Computed values

crystal & space group & system & functional & remark & result & experimental value \\
\hline
cubic Ta-Al-Ag compound TaAlAg4 & F-43m & - & r2SCAN+rVV10 & - & volume 17.5 Å³/atom & - \\
AgAu & P4/nmm & on the lattice of AgIn & r2SCAN-L & - & density of states within about 0.2 eV of the Fermi level 0.293 states/eV per atom & - \\
cubic Mg-Ni-Cu-Zn compound MgNiCuZn & F-43m & P = 10 GPa & PET-OMat-S (machine-learned potential) & - & lowest optical phonon at the zone centre (negative if imaginary) 160.1 cm⁻¹ & - \\
tetragonal gold copper scandium telluride (AuCuSc2Te4) & I-42m & lattice fixed to that of AuCuIn2Te4 & PET-OMAD-S+D3(BJ) (machine-learned potential) & without LO-TO splitting & highest zone-center phonon frequency 250 cm-1 & - \\
SrMgAl3 & I-4m2 & - & PET-MAD-S 1.6 (machine-learned potential) & - & formation energy -0.21 eV/atom & - \\
monoclinic potassium lutetium niobium oxide (KLu2NbO6) & C2/m & - & BEEF-vdW & - & volume 14.0 Å³/atom & - \\
monoclinic radium lutetium bismuth oxide (Ra2LuBiO6) & C2/m & lattice fixed to that of Ra2LaBiO6 & DFT (r2SCAN) & without LO-TO splitting & highest zone-center phonon frequency 570 cm-1 & - \\
Ga4Sn2TeS & I-4 & - & DFT (r2SCAN) & doubtful: the gap is so narrow that the bands may be inverted & mean electron effective mass 0.03 m_e & - \\
orthorhombic barium strontium oxide (Ba3Sr4O7) & Immm & uniaxial strain ε = -1.2% along [001] & optB88-vdW & - & volume 19.5 Å³/atom & - \\
orthorhombic Co-Cu compound CoCu5 & Cmmm & lattice fixed to that of PdCu5 & DFT-PBEsol & - & net magnetic moment 0.22 μB/atom & - \\
monoclinic calcium magnesium iron oxide (CaMgFe4O6) & C2/m & - & DFT-PBEsol & doubtful: the cell and its end members may not have kept one structure & energy of mixing from MgFe2O3 and CaFe2O3 in the Immm structure 4.558 meV/atom & - \\
Mg3Zn4S5Se2 & R3m & - & hybrid DFT (HSE06) & - & calculated smallest direct gap 2.993 eV & - \\
orthorhombic CuGeNO & Pmc21 & - & mBEEF & doubtful & hole mass (harmonic mean over directions) 1.150 m_e & - \\
gallium mononitride & - & -2% (10-10) biaxial strain & DFT-PBEsol & - & volume 11.1 Å³/atom & unstrained GaN (P63mc): volume 11.52 Å³/atom (diffraction) \\
tetragonal ordered W1.5Mo1.5Ru & P-4m2 & - & DFT-PBEsol & - & lowest optical phonon at the zone centre (negative if imaginary) 92.58 cm⁻¹ & - \\
monoclinic Cd2PbSeTe2 & Cm & - & DFT (LDA) & - & volume 34.2 Å³/atom & - \\